First-principles data

hexagonal Ti3C2As (space group P63/mmc) by DFT-PBEsol → formation energy from the elements -0.97 eV per atom
cubic Ca4Ta6O19 (space group I23) by DFT-r2SCAN → energy of the self-trapped electron level below the conduction band edge 1.54 eV, electron self-trapping energy 0.06 eV, depth of the self-trapped electron level on Ta 1.54 eV
C12N2F10 (space group C2/c) by r²SCAN+rVV10 → bulk modulus B0 18 GPa
delafossite SmCuO2, (01-12) slab by DFT-r2SCAN → γ_surf 0.75 J m-2
Ag2ZnSnTe2Se2 (space group C2) by r²SCAN+rVV10 → bulk modulus B0 50 GPa
CuAl3P2Se2 (space group P-4m2) by r²SCAN+rVV10 → shear modulus 39 GPa, E 101 GPa
orthorhombic nickel sulfate (space group Cmcm) by DFT-r2SCAN → mean atomic volume 10.6 Å^3/atom [expt.: volume = 10.68 Å³/atom (diffraction)]
CeCuAsH (space group P4/nmm), (101) surface by DFT-r2SCAN → γ_surf 1.08 J m-2
monoclinic Sn2Te5 (space group C2/m) by rev-vdW-DF2 → net magnetic moment μ 0.00 Bohr magnetons per atom
tetragonal Pr4UN5 (space group I4/m) by r²SCAN+rVV10 (remark: 4f levels left out) → calculated energy band gap 0.00 eV
monoclinic NaVO2F2 (space group P21) by G0W0 with the Bethe-Salpeter equation (from r²SCAN) (remark: estimated for the indirect exciton, with the direct one at 3.08 eV) → calculated optical energy gap from BSE on top of G0W0 2.43 eV
3R-tantalum carbosulfide by optB86b-vdW → formation energy from the elements -1.02 eV per atom
monoclinic TlNiS (space group P21/c), (100) slab, NSP calculation by r²SCAN+rVV10 → γ_surf 0.30 J m-2
monoclinic NbGa15Bi8P8 (space group C2) by r²SCAN+rVV10 → maximum local magnetic moment 1.05 Bohr magnetons, magnetisation μ0M 0.00 T, energy of the lowest non-ferromagnetic order relative to the ferromagnetic state -6 meV per magnetic atom
triclinic ordered Ag2Te0.5S2.5 (space group P-1) by r²SCAN+rVV10 → formation energy from the elements 0.03 eV per atom
monoclinic Pr15SbI16O80 (space group C2) by DFT-r2SCAN → clamped-ion permittivity ε∞ computed with the r2SCAN functional 3.96